DFT results

When Mg6AuAg (P4/mmm) is calculated with PET-OMat-S (machine-learned potential), the average volume per atom is 19.8 Å^3/atom.

When Li4MoO4 (I4/m) is calculated with PET-OMat-S (machine-learned potential), the average volume per atom is 10.6 Å^3/atom.

We ran PET-OMAD-S (machine-learned potential) on Ge3SiO8 (P2/m) ((010) plane strained biaxially by +1.6%) and found that its average volume per atom is 9.2 Å^3/atom.

When indium monobismuthide (InBi) (Immm) (uniaxially strained by -1% along [100]) is calculated with MACE-MPA-0 (machine-learned potential), the average volume per atom is 30.5 Å^3/atom. Measurements on unstrained InBi (P4/nmm) find a volume of 29.88 Å³/atom (diffraction).

When rock-salt VN (Fm-3m) is calculated with WC, the average volume per atom is 8.6 Å^3/atom. As measured, it has a volume of 8.82 Å³/atom (293 K, diffraction).

When Pb3Ge13 (P3m1) is calculated with PET-OMat-S (machine-learned potential), the average volume per atom is 27.4 Å^3/atom.

When Ga5AlN6 (Cm) (+1.5% biaxial strain in the (100) plane) is calculated with DFT-PBE, the average volume per atom is 11.8 Å^3/atom.

We ran DFT-PBE on Se2MoO9 (Cmmm) and found that its average volume per atom is 14.7 Å^3/atom.

When iron(III) phosphate-II (AFM, alternating (001) planes) is calculated with DFT (LDA), the average volume per atom is 10.3 Å^3/atom. In the lab, FePO4 (P3121) shows a volume of 13.94 Å³/atom (diffraction).

We ran SevenNet-0 (machine-learned potential) on Li2BiNbO6 (P4/m) (under an applied pressure of 8 GPa) and found that its average volume per atom is 11.9 Å^3/atom.

When Hf2Zr2C3N (R-3m) ((0001) plane strained biaxially by -2.4%) is calculated with PET-OMat-S (machine-learned potential), the average volume per atom is 12.2 Å^3/atom.

When Mn4Sb2Sn2O13 (P1) is calculated with PBE+U, the average volume per atom is 13.6 Å^3/atom.

We ran DFT (LDA) on Cu4TiS4 (I-42m) ((001) plane strained biaxially by -1.5%) and found that its average volume per atom is 16.2 Å^3/atom.

When tetradymite-type Sb2SeTe2 (R-3m) (+3.6% uniaxial strain along [0001]) is calculated with r²SCAN+D3(BJ), the average volume per atom is 31.6 Å^3/atom. Experiment gives unstrained Sb2SeTe2 (R-3m) a volume of 30.32 Å³/atom (302 K, diffraction).

We ran DFT (LDA) on WSSe (P3m1) and found that its average volume per atom is 18.1 Å^3/atom.

We ran DFT-PBEsol on TiVO4 (I41md) (+0.75% biaxial strain in the (001) plane) and found that its average volume per atom is 10.1 Å^3/atom.